SrCu2As2 [P-3m1] by WC → density of states N(E) averaged over approximately EF ± 0.2 eV 0.666 states/eV per atom
CaPt2Al9 [P6/mmm], -1% equibiaxial strain in (0001) by DFT (PBEsol) → computed E_gap 0.0 eV
CsAu3S2 [P-3m1] by DFT (PBE) → cell volume per atom 33 Å³ per atom [experimental value: volume 28.11 Å³/atom (diffraction)]
Ti6TaVC4 [Cm], at 6 GPa by DFT (r2SCAN) → density of states N(E) averaged over approximately EF ± 0.4 eV 0.576 states/eV per atom